## ordered Zn0.5Hg0.5S (P-4m2)
DFT-PBEsol results
elastic constant C13: 60.22 GPa
elastic constant C33: 89.37 GPa
elastic constant C44: 32.85 GPa
polycrystalline Poisson's ratio ν (Hill average): 0.349
polycrystalline longitudinal sound velocity: 4.018 km/s
isotropic aggregate VS: 1.935 km/s

## HfTiN2 (P4/mmm), on the lattice of HfZrN2
DFT-PBEsol results
elastic constant C13: 80.60 GPa
elastic constant C33: 387.9 GPa
elastic constant C44: 128.2 GPa
polycrystalline Poisson's ratio ν (Hill average): 0.195
polycrystalline longitudinal sound velocity: 6.357 km/s
isotropic aggregate VS: 3.914 km/s

## HfAl (P4/mmm), on the lattice of TiAl
DFT-r2SCAN results
elastic constant C13: 153.5 GPa
elastic constant C33: 262.3 GPa
elastic constant C44: 162.6 GPa
polycrystalline Poisson's ratio ν (Hill average): 0.294
polycrystalline longitudinal sound velocity: 5.502 km/s
isotropic aggregate VS: 2.971 km/s

## sudburyite (PdSb), initial space group P63/mmc
DFT-PBEsol results
elastic constant C13: 90.94 GPa
elastic constant C33: 187.7 GPa
elastic constant C44: 45.00 GPa
polycrystalline Poisson's ratio ν (Hill average): 0.371
polycrystalline longitudinal sound velocity: 4.230 km/s
isotropic aggregate VS: 1.916 km/s

## Ag1 Br2 Cu1 (P3m1)
DFT (LDA) results
elastic constant C13: 47.97 GPa
elastic constant C33: 88.76 GPa
elastic constant C44: 5.94 GPa

## InAl2P3 (P3m1)
DFT-PBE results
elastic constant C13: 38.00 GPa
elastic constant C33: 148.4 GPa
elastic constant C44: 35.94 GPa
polycrystalline Poisson's ratio ν (Hill average): 0.265
Vickers hardness (empirical model): 6.205 GPa
polycrystalline longitudinal sound velocity: 6.345 km/s

## Cu1 O1 (P42/mmc)
DFT-PBEsol results
elastic constant C13: 146.0 GPa
elastic constant C33: 370.6 GPa
elastic constant C44: 8.60 GPa

## ordered AlTe0.5Se0.5 (R3m)
DFT (LDA) results
elastic constant C13: 11.21 GPa
elastic constant C33: 30.97 GPa
elastic constant C44: 8.05 GPa
polycrystalline Poisson's ratio ν (Hill average): 0.256

## Bi1 Cu1 O2 (P4mm)
PBE+D3(BJ) results
elastic constant C13: 39.68 GPa
elastic constant C33: 66.49 GPa
elastic constant C44: 10.53 GPa
polycrystalline Poisson's ratio ν (Hill average): 0.362
polycrystalline longitudinal sound velocity: 3.289 km/s
isotropic aggregate VS: 1.528 km/s

## Cs1 Li1 O1 (P63/mmc)
optB88-vdW results
elastic constant C13: 16.70 GPa
elastic constant C33: 92.43 GPa
elastic constant C44: 17.24 GPa
polycrystalline Poisson's ratio ν (Hill average): 0.267
polycrystalline longitudinal sound velocity: 3.923 km/s
isotropic aggregate VS: 2.211 km/s

## wurtzite CdSe
PBE+D3 results
elastic constant C13: 36.50 GPa
elastic constant C33: 77.42 GPa
elastic constant C44: 11.28 GPa
polycrystalline Poisson's ratio ν (Hill average): 0.379
polycrystalline longitudinal sound velocity: 3.476 km/s
isotropic aggregate VS: 1.535 km/s
experiment: C13 = 39.3 GPa (single crystal, 298 K), C33 = 84.5 GPa (wurtzite), C44 = 13.15 GPa (single crystal, 300 K), Poisson's ratio = 0.38 (polycrystal, 295 K, from pulse-echo speeds of sound), longitudinal speed of sound = 3.68 km/s (polycrystal, 295 K, ultrasonic pulse-echo), transverse speed of sound = 1.54 km/s (300 K)

## Cu1 O2 Pb1 (P4mm)
DFT (LDA) results
elastic constant C13: 33.14 GPa
elastic constant C33: 36.32 GPa
elastic constant C44: 16.25 GPa
polycrystalline Poisson's ratio ν (Hill average): 0.293